First-principles data

MS0 run on scandium yttrium aluminum nitride (ScYAlN3) (space group P-3m1, #164) finished: directional harmonic mean hole mass ⟨1/mh*⟩⁻¹ = 0.455 mₑ
HSE06 hybrid DFT run on Al2C3N6 (space group R-3c, #167) finished: density ρ = 2.460 g/cm^3, mean nearest-neighbor separation = 1.355 Å, lattice parameter along the a axis = 5.450 Å, c = 27.40 Å, average Al-site bond length (6 nearest neighbors) = 2.012 Å
DFT (PBEsol) run on Ti2NbFe2Pd (space group I4/mmm) finished: polycrystalline longitudinal sound velocity = 6.147 km/s, S-wave velocity of the polycrystalline material = 3.134 km/s, elastic-constant Debye temperature TD = 437.1 K
AM05 run on Zr5TiSn2 intermetallic (space group I4/mmm, #139) finished: atomic volume = 21 Å^3/atom
DFT (PBEsol) run on TeN2 (space group Fd-3m, #227), in the unit cell of WN2 (remark: without LO-TO splitting) finished: top zone-centre optical mode = 1195 1/cm
PET-OMat-S (machine-learned potential) run on Li2Ga2Se3Te (space group C2, #5), +1% biaxial strain parallel to (010) finished: atomic volume = 26 Å^3/atom
DFT (PBEsol) run on Sr2Cu3Al intermetallic (space group Cm, #8) finished: softest optical mode frequency at q = 0 (negative if unstable) = 57.23 1/cm, total EPC strength λ = 0.420, electron mean free path (EMFP) at 300 K = 4.709 nm
HSE06 hybrid DFT run on TlNbOBr4 (space group C2), +3.6% shear strain between [010] and [100] finished: computed VBM–CBM gap = 1.8 eV
r2SCAN meta-GGA run on hcp Pb (space group P63/mmc), started as C2/m finished: atomic volume = 31 Å^3/atom [expt.: volume 29.31 Å³/atom (diffraction)]
DFT (PBEsol) run on KSrTlCl6 (space group P312) finished: computed minimum vertical band gap = 2.590 eV
DFT (PBEsol) run on PtNi2Si4 (space group R-3m) (remark: without LO-TO splitting) finished: top zone-centre optical mode = 383 1/cm
HISS run on hafnium niobium titanium nitride (HfNbTi2N4) (space group Cmmm, #65) (remark: doubtful: the k-mesh, or the interpolation on it, may be too coarse) finished: N(E) within ~0.2 eV of EF = 0.355 states/eV per atom
r2SCAN meta-GGA run on MgYZn2Pb intermetallic (space group I-4m2, #119) finished: softest optical mode frequency at q = 0 (negative if unstable) = 67.08 1/cm
TM run on Cu2CrInO4 (space group C2/m) (remark: not the ground state; doubtful: it includes the strain energy of another functional's geometry) finished: formation energy = -1.3 eV per atom
DFT (PBEsol) run on MgSc2N (space group R-3m) finished: ρ × λ (directional average) = 17.17 10⁻¹⁶ Ω m², basal-plane ρλ = 13.89 10⁻¹⁶ Ω m², ρ0 × λ (∥ c) = 32.50 10⁻¹⁶ Ω m², Hill-averaged Poisson ratio = 0.222, polycrystalline longitudinal sound velocity = 7.012 km/s, S-wave velocity of the polycrystalline material = 4.191 km/s
mTASK run on In6N2P2SbAs (space group P1, #1) finished: computed VBM–CBM gap = 0.0 eV